ScNbN2I2 (space group P-6m2, hexagonal) was studied in PBE+D3(BJ), where its DOS within ~0.2 eV of EF equals 0.613 states/eV per atom.
PbSi2CGe2 (space group P3m1) (-0.8% biaxial strain in the (0001) plane) was studied in vdW-DF-C09, where its DOS within ~0.2 eV of EF equals 0.265 states/eV per atom.
Within DFT-PBE, Mn2CoNiSb2 (space group R3m, rhombohedral) (+1.6% biaxial strain parallel to (11-20), zero out-of-plane strain) (remark: doubtful: the average over energy may be far from the value at the Fermi level itself, and can even change the other way) is found to have a DOS within ~0.2 eV of EF of 0.445 states/eV per atom and a spin polarization ratio near the Fermi energy of 72.04 %.
Within DFT (r2SCAN), rock-salt YSe (space group Fm-3m, cubic) is found to have a DOS within ~0.2 eV of EF of 0.485 states/eV per atom, a mean Fermi velocity ⟨vF⟩ of 8.753 10⁵ m/s and a Tm of 2161 K. Experiment gives it a melting point of 2390 K (polycrystal, visual polythermal analysis).
MnFePd6 (space group Fm-3m, cubic) (same cell size and shape as MnFeNi6) was studied in DFT-PBE, where its DOS within ~0.2 eV of EF equals 0.754 states/eV per atom, its spin polarization ratio near the Fermi energy equals -2.12 % and its maximum spin magnetic moment on a single atom equals 3.255 μB.
Within DFT-PBEsol, CrSi2 (space group I4/mmm, tetragonal) (remark: doubtful) is found to have a DOS within ~0.2 eV of EF of 0.108 states/eV per atom.
Within revPBE, ScCo3B2 (space group P6/mmm, hexagonal) is found to have a DOS within ~0.2 eV of EF of 0.561 states/eV per atom.
ordered Si0.5Sn0.5 (space group Pmma, orthorhombic) was studied in DFT-PBE (remark: doubtful), where its DOS within ~0.2 eV of EF equals 0.065 states/eV per atom.
Within DFT (LDA), EuGe2-type CaSi2 (under biaxial strain of -0.75% in the (11-20) plane) is found to have a DOS within ~0.2 eV of EF of 0.187 states/eV per atom, a mean Fermi velocity ⟨vF⟩ of 6.625 10⁵ m/s, an energy difference ΔE with respect to the unstrained lattice of 0.987 meV per atom and an average in-plane stress (tensile positive) of -0.991 GPa.
CsHg4As3 (space group P4/mmm, tetragonal) was studied in revPBE, where its DOS within ~0.2 eV of EF equals 0.255 states/eV per atom, its GH equals 8.21 GPa, its Hill-averaged Young's modulus equals 21.97 GPa, its second-order elastic constant C33 equals 17.41 GPa, its second-order elastic constant C44 equals 6.63 GPa and its aggregate shear-wave velocity VS equals 0.981 km/s.
Within DFT (LDA), CuSbSe2 (space group R3m, rhombohedral) is found to have a DOS within ~0.2 eV of EF of 0.464 states/eV per atom.
Within DFT (LDA), theta-TaN (space group P-6m2, hexagonal) is found to have a DOS within ~0.2 eV of EF of 0.040 states/eV per atom.
Within DFT (LDA), CuBr2 (space group C2/m) is found to have a DOS within ~0.2 eV of EF of 0.654 states/eV per atom and a mean Fermi velocity ⟨vF⟩ of 3.594 10⁵ m/s.
Within DFT (r2SCAN), ordered TiSi0.5Ge0.5 (space group Pmmm, orthorhombic) (+1% biaxial strain parallel to (001), zero out-of-plane strain) is found to have a DOS within ~0.2 eV of EF of 0.537 states/eV per atom.
Within DFT-PBEsol, B2 NiAl (uniaxial strain ε = -1% along [111]) is found to have a DOS within ~0.2 eV of EF of 0.404 states/eV per atom, a mean Fermi velocity ⟨vF⟩ of 7.489 10⁵ m/s, an energy difference ΔE with respect to the unstrained lattice of 1.199 meV per atom and a longitudinal stress in uniaxial tension (+) or compression (−) of -3.234 GPa.
Within DFT (LDA), LiPt2Sn (space group P63/mmc, hexagonal) (remark: doubtful) is found to have a DOS within ~0.2 eV of EF of 0.393 states/eV per atom.
V2IrNiSi2 (space group R3m, rhombohedral) (same cell size and shape as V2CoNiSi2) was studied in DFT-PBE, where its DOS within ~0.2 eV of EF equals 0.755 states/eV per atom, its spin polarization ratio near the Fermi energy equals 72.67 % and its maximum spin magnetic moment on a single atom equals 0.741 μB.
ordered Ta0.5Nb0.5Co3 (space group P4/mmm, tetragonal) (uniaxial strain ε = +1.6% along [001]) was studied in DFT-PBE, where its DOS within ~0.2 eV of EF equals 1.041 states/eV per atom, its energy difference ΔE with respect to the unstrained lattice equals 2.498 meV per atom and its longitudinal stress in uniaxial tension (+) or compression (−) equals 4.174 GPa.
CoPtNiSi6 (space group P3m1, trigonal) was studied in revTPSS, where its DOS within ~0.2 eV of EF equals 0.183 states/eV per atom.
VRuO4 (space group Cmmm, orthorhombic) (under biaxial strain of +1% in the (001) plane) was studied in DFT-PBEsol, where its DOS within ~0.2 eV of EF equals 0.564 states/eV per atom, its energy difference ΔE with respect to the unstrained lattice equals 2.572 meV per atom and its average in-plane stress (tensile positive) equals 4.539 GPa.
ordered W0.5Mo1.5IrPt (space group Pmm2, orthorhombic) was studied in RPBE, where its DOS within ~0.2 eV of EF equals 0.520 states/eV per atom.
Within DFT-PBE, ordered Zr0.4Ti0.6N (space group R-3m, rhombohedral) (under an applied pressure of 1.5 GPa) is found to have a DOS within ~0.2 eV of EF of 0.391 states/eV per atom.
Co2NiSi6 (space group I4/mmm, tetragonal) (uniaxial strain ε = -1% along [100]) was studied in DFT (LDA), where its DOS within ~0.2 eV of EF equals 0.238 states/eV per atom, its energy difference ΔE with respect to the unstrained lattice equals 0.895 meV per atom and its longitudinal stress in uniaxial tension (+) or compression (−) equals -2.312 GPa.
Within RPBE, a freestanding sheet of NbSnSe4 is found to have a DOS within ~0.2 eV of EF of 0.504 states/eV per atom.
PbSnBi2 (space group P3m1, trigonal) (under biaxial strain of -0.75% in the (0001) plane) was studied in DFT (LDA), where its DOS within ~0.2 eV of EF equals 0.303 states/eV per atom.
V4CN3 (space group Pm-3m, cubic) (ε = -3.6% along [001], all other strain components zero) was studied in DFT-PBEsol, where its DOS within ~0.2 eV of EF equals 0.687 states/eV per atom and its longitudinal stress in uniaxial tension (+) or compression (−) equals -32.43 GPa.
Within rSCAN, Ge2SbGaTe5 (space group P3m1, trigonal) (under an applied pressure of 2 GPa) is found to have a DOS within ~0.2 eV of EF of 0.237 states/eV per atom.
Within DFT (LDA), CoAuInBi (space group Pmn21, orthorhombic) (shear strain of +1.5% between the [001] and [010] directions) is found to have a DOS within ~0.2 eV of EF of 0.630 states/eV per atom.
VFe2Co (space group P4/mmm, tetragonal) (uniaxial strain ε = -0.75% along [100]) was studied in DFT (LDA) (remark: doubtful), where its DOS within ~0.2 eV of EF equals 1.059 states/eV per atom, its mean Fermi velocity ⟨vF⟩ equals 2.055 10⁵ m/s, its spin polarization ratio near the Fermi energy equals -65.56 % and its maximum spin magnetic moment on a single atom equals 1.651 μB.
SrNi2Ge2 (space group I4/mmm, tetragonal) (same cell size and shape as CaNi2Ge2) was studied in DFT-PBE, where its DOS within ~0.2 eV of EF equals 0.637 states/eV per atom.
Within rev-vdW-DF2, CuS (space group Fm-3m, cubic) is found to have a DOS within ~0.2 eV of EF of 0.534 states/eV per atom, a mean Fermi velocity ⟨vF⟩ of 7.526 10⁵ m/s and a total-energy difference E − E_P63/mmc of 80.30 meV per atom.
Within DFT (r2SCAN), CuCdGaO3 (space group P3m1, trigonal) (under an applied pressure of 8 GPa) (remark: doubtful: the average over energy may be far from the value at the Fermi level itself, and can even change the other way) is found to have a DOS within ~0.2 eV of EF of 0.644 states/eV per atom.